As measured, unstrained NiSi2 (Fm-3m) has a volume of 13.17 Å³/atom (diffraction). According to PBEsol, fluorite-type NiSi2 (uniaxial [001] strain of -1.5%) has an average volume per atom of 13 Å3/atom. At the LDA level, Ca2SeO in P4/mmm, #123 shows an average volume per atom of 19 Å3/atom. In the lab, ZnSe (F-43m) shows a volume of 22.76 Å³/atom (diffraction). According to PBE+D3, zinc blende ZnSe has an average volume per atom of 23 Å3/atom. In experiments on unstrained SiC (P63mc), the volume is 10.34 Å³/atom (diffraction). At the SevenNet-l3i5 (machine-learned potential) level, 2H-SiC in P6_3mc, #186 (+2% biaxial strain parallel to (0001)) shows an average volume per atom of 11 Å3/atom. According to PET-OMAD-S (machine-learned potential), Rb2ClF in P4/mmm, #123 has an average volume per atom of 30 Å3/atom. In experiments on unstrained GaP (F-43m), the volume is 20.24 Å³/atom (diffraction). At the GFN1-xTB (tight binding) level, cubic GaP (+0.8% biaxial strain parallel to (001)) shows an average volume per atom of 23 Å3/atom. Experimentally, CuPt7 (Fm-3m) has a volume of 14.77 Å³/atom (diffraction). At the GFN1-xTB (tight binding) level, CuPt7 in Fm-3m, #225 shows an average volume per atom of 17 Å3/atom. In experiments on AlAs (F-43m), the volume is 22.67 Å³/atom (diffraction). According to PBE, B3 AlAs has an average volume per atom of 24 Å3/atom. Experimentally, unstrained BAs (F-43m) has a volume of 13.63 Å³/atom (diffraction). At the LDA level, zinc blende BAs (-1.5% biaxial strain parallel to (001)) shows an average volume per atom of 13 Å3/atom. Experiment gives ZnLiP (F-43m) a volume of 16.08 Å³/atom (diffraction). According to LDA, half-Heusler ZnLiP has an average volume per atom of 15 Å3/atom. At the PBEsol level, AlMo2Ti in P4/mmm, #123 shows an average volume per atom of 15 Å3/atom. At the PBE level, HfTi2ZrN4 in P4mm, #99 shows an average volume per atom of 11 Å3/atom. Experimentally, unstrained Ag (Fm-3m) has a volume of 17.06 Å³/atom (diffraction). According to SCC-DFTB (tight binding), fcc Ag (-1.5% biaxial strain parallel to (001)) (remark: doubtful: the k-mesh, or the interpolation on it, may be too coarse) has an average volume per atom of 19 Å3/atom. According to GFN1-xTB (tight binding), GaAlP2 in P-4m2, #115 has an average volume per atom of 22 Å3/atom. At the PET-OMAD-S (machine-learned potential) level, chalcopyrite SnZnP2 in I-42d, #122 shows an average volume per atom of 22 Å3/atom. Experimentally, IrO2 (P42/mnm) has a volume of 10.68 Å³/atom (diffraction). At the LDA level, IrO2 in P42/mnm shows an average volume per atom of 10 Å3/atom.